Simulation summary

| compound | space group | system | functional | remark | net magnetic moment [μB/atom] | measured |
|---|---|---|---|---|---|---|
| CuF3 | C2/m | -2.4% biaxial strain in the (001) plane, other dimensions held | r²SCAN+rVV10 | - | 0.50 | - |
| LiFeTi₂O₆ (lithium iron titanium oxide) | R3, no. 146 | - | Hartree-Fock | not the ground state | 0.50 | - |
| CrGeF₆ | R3̄, no. 148 | - | LDA | - | 0.50 | - |
| Ba₃Ti₂S₆ (barium titanium sulfide) | I4/mmm, no. 139 | -0.5% biaxial strain in the (001) plane | HSE | doubtful: the run may have ended in a false, metastable or unconverged electronic or spin state | 0.06 | - |
| CuSeO₃ (copper selenite) | P1̄, no. 2 | at 4 GPa | r²SCAN+D3(BJ) | not the ground state | 0.20 | CuSeO3 (Pnma) at ambient pressure: saturation moment per atom 0.14 μB (powder, magnetometry) |
| La6IrO12 | R-3 | - | r²SCAN0 | - | 0.16 | - |
| Mo₂V₂SSe₇ | P3m1, no. 156 | - | GGA-PBEsol | - | 0.14 | - |
| ilmenite-type cobalt titanate | - | - | SCAN+rVV10 | - | 0.60 | - |
| intermetallic MnAg₂ | P4/nmm, no. 129 | - | r²SCAN | not the ground state | 1.29 | - |
| CrCu3Se4 | P-43m | - | optB86b-vdW+SOC | - | 0.13 | - |
| Mn₂La₂O₃Te₂ | I4/mmm, no. 139 | -0.8% biaxial strain in the (100) plane | TPSS | - | 0.00 | - |
| ScNb2Mn3 | P4/mmm | at 4 GPa | r²SCAN+SOC | doubtful: the cells may be in different spin or electronic states, so their differences needn't come from the stated change | 1.02 | - |
| intermetallic FeCo₄Mn | P6/mmm, no. 191 | - | OFR2 | doubtful | 0.69 | - |
| Mn₂YGeSi | I4mm, no. 107 | - | HSE | - | 1.58 | - |
| quaternary Heusler SnNiCoMn | - | - | GGA-PBEsol | - | 1.21 | saturation moment per atom 1.2 μB (5 K, magnetisation isotherm to 50 kOe) |
| intermetallic MnFe₂Ni | I4/mmm, no. 139 | +2% biaxial strain in the (001) plane | r²SCAN-L | - | 1.34 | - |